PBEsol run on H4 Na1 Po4 Rb3 [Imm2] finished: mass density = 5.053 g cm⁻³, mean nearest-neighbor separation = 2.312 angstrom, lattice parameter a = 5.884 angstrom, lattice parameter b = 12.77 angstrom, c = 9.793 angstrom, ⟨dNN⟩ (Na site, 4-fold coordination) = 3.015 angstrom
r2SCAN run on C4 Hf1 Mo2 V1 [I4/mmm] finished: mass density = 9.280 g cm⁻³, mean nearest-neighbor separation = 2.157 angstrom, lattice parameter a = 4.392 angstrom, c = 8.710 angstrom, ⟨dNN⟩ (Mo site, 6-fold coordination) = 2.190 angstrom
r2SCAN run on Be2 Bi3 Sb1 Si2 [C2] finished: mass density = 6.436 g cm⁻³, mean nearest-neighbor separation = 2.515 angstrom, lattice parameter a = 13.35 angstrom, lattice parameter b = 5.970 angstrom, c = 5.948 angstrom, conventional-cell β = 116.4 deg
r2SCAN run on Ta3W2Ti [P4/mmm] finished: mass density = 15.53 g cm⁻³, mean nearest-neighbor separation = 2.781 angstrom, lattice parameter a = 3.240 angstrom, c = 9.762 angstrom, ⟨dNN⟩ (Ti site, 8-fold coordination) = 2.865 angstrom
r2SCAN run on NbPtIn [F-43m] finished: mass density = 11.02 g cm⁻³, mean nearest-neighbor separation = 2.702 angstrom, lattice parameter a = 6.239 angstrom, ⟨dNN⟩ (In site, 4-fold coordination) = 2.702 angstrom
r2SCAN run on Li1 Mg1 Sb1 [P6_3mc] finished: mass density = 3.479 g cm⁻³, mean nearest-neighbor separation = 2.835 angstrom, lattice parameter a = 4.657 angstrom, c = 7.775 angstrom, ⟨dNN⟩ (Mg site, 7-fold coordination) = 3.040 angstrom
r2SCAN run on Al1 Mg1 Zr8 [P4/m] finished: mass density = 5.813 g cm⁻³, mean nearest-neighbor separation = 3.078 angstrom, lattice parameter a = 7.239 angstrom, c = 4.258 angstrom, ⟨dNN⟩ (Mg site, 12-fold coordination) = 3.240 angstrom
r2SCAN run on Al1 B1 Te4 Zn1 [I-4] finished: mass density = 5.126 g cm⁻³, mean nearest-neighbor separation = 2.395 angstrom, lattice parameter a = 6.045 angstrom, c = 10.88 angstrom, mean radius of the first coordination shell around the tellurium site = 2.296 angstrom
r2SCAN run on As2 La1 Zn2 [P-3m1] finished: mass density = 6.332 g cm⁻³, mean nearest-neighbor separation = 2.655 angstrom, lattice parameter a = 4.291 angstrom, c = 6.899 angstrom, ⟨dNN⟩ (Zn site, 4-fold coordination) = 2.542 angstrom
r2SCAN run on MgHfPt4Zn2 [P4/mmm] finished: mass density = 14.86 g cm⁻³, mean nearest-neighbor separation = 2.725 angstrom, lattice parameter a = 4.636 angstrom, c = 5.793 angstrom, ⟨dNN⟩ (Pt site, 8-fold coordination) = 2.733 angstrom
PBEsol run on NbPdGe [P-62m] finished: mass density = 9.659 g cm⁻³, mean nearest-neighbor separation = 2.553 angstrom, lattice parameter a = 6.520 angstrom, c = 3.809 angstrom, ⟨dNN⟩ (Nb site, 11-fold coordination) = 2.866 angstrom
PBEsol run on Ca3 Fe1 Nb2 O9 [P-3m1] finished: mass density = 4.573 g cm⁻³, mean nearest-neighbor separation = 2.107 angstrom, lattice parameter a = 5.566 angstrom, c = 6.847 angstrom, ⟨dNN⟩ (Ca site, 12-fold coordination) = 2.788 angstrom
PBEsol run on As2 Eu1 Mg2 [P-3m1] finished: mass density = 4.976 g cm⁻³, mean nearest-neighbor separation = 2.736 angstrom, lattice parameter a = 4.362 angstrom, c = 7.098 angstrom, ⟨dNN⟩ (Eu site, 6-fold coordination) = 3.081 angstrom [lab value: a = 4.393, c = 7.321 Å (X-ray diffraction)]
r2SCAN run on Li1 Ta2 [P2_1/m] finished: mass density = 11.38 g cm⁻³, mean nearest-neighbor separation = 2.683 angstrom, lattice parameter a = 2.683 angstrom, lattice parameter b = 4.746 angstrom, c = 8.459 angstrom, conventional-cell β = 90.91 deg
r2SCAN+D3(BJ) run on S5 Se1 Zr3 [Cm] finished: mass density = 4.069 g cm⁻³, mean nearest-neighbor separation = 2.566 angstrom, lattice parameter a = 13.45 angstrom, lattice parameter b = 3.691 angstrom, c = 8.713 angstrom, conventional-cell β = 104.5 deg
HSE06 run on MgInIBrCl [Pmmm] finished: mass density = 4.109 g cm⁻³, mean nearest-neighbor separation = 2.822 angstrom, average bond length from Br to its 2 closest atoms = 2.671 angstrom, average bond length from I to its 2 closest atoms = 2.967 angstrom